In experiments on NbAs (I41md), the Debye temperature is 450 K (Weyl semimetal phase, single crystal, calorimetric, thermal relaxation calorimetry). NbAs (I41md) was studied in PET-MAD-S 1.6 (machine-learned potential), where its c44 equals 91.50 GPa, its νH equals 0.266, its speed of sound (longitudinal, polycrystalline) equals 5.822 km s⁻¹, its vt (polycrystal) equals 3.289 km s⁻¹ and its Debye temperature ΘD from the average sound velocity equals 419.1 K.

CdSnPBi (R3m, No. 160) was studied in PET-OMAD-S (machine-learned potential), where its c44 equals 5.36 GPa, its νH equals 0.359, its speed of sound (longitudinal, polycrystalline) equals 2.966 km s⁻¹, its vt (polycrystal) equals 1.390 km s⁻¹ and its Debye temperature ΘD from the average sound velocity equals 148.9 K.

Measurements on Li (Im-3m) find a C44 of 8.89 GPa (bcc, single crystal, 298 K, adiabatic) and a Poisson's ratio of 0.36 (bcc). bcc Li was studied in r2SCAN, where its c44 equals 10.68 GPa and its νH equals 0.354.

Within PET-OMat-S (machine-learned potential), In6GaPAs6 (R3m, No. 160) is found to have a c44 of 24.05 GPa, a νH of 0.273, a Vickers hardness (empirical model) of 4.077 GPa, a speed of sound (longitudinal, polycrystalline) of 4.086 km s⁻¹, a vt (polycrystal) of 2.284 km s⁻¹ and a Debye temperature ΘD from the average sound velocity of 248.1 K.